DFT results

Ga3Al3P4N2 (P3m1)
functional: r2SCAN
atomic volume: 16.9 A^3/atom

C10H12O8 (P-1), at 4.5 GPa
functional: HSE06+D3(BJ)
atomic volume: 8.0 A^3/atom
measured: C10H12O8 (P-1) at ambient pressure: volume 9.75 Å³/atom (110 K, diffraction)

HgZnSSe (R3m)
functional: PET-MAD-S 1.6+D3(BJ) (machine-learned potential)
atomic volume: 23.9 A^3/atom

Ca2TeSO8 (P-4m2)
functional: r2SCAN
atomic volume: 29.0 A^3/atom

intermetallic Ti3Al7 (C2/m)
functional: SG4
atomic volume: 15.6 A^3/atom

barium manganese iron oxide Ba3Mn2FeO9 (P3m1), (0001) biaxial strain, ε = -0.75%
functional: PBEsol
atomic volume: 11.6 A^3/atom

In2Ga2Al3Sb7 (R3m)
functional: PET-OMat-S (machine-learned potential)
atomic volume: 31.9 A^3/atom

Ti4CoNiAl5 (Pm)
functional: EAM (force field)
remark: doubtful: it relaxed to a cell whose proportions differ from the given one's by over 8%
atomic volume: 16.6 A^3/atom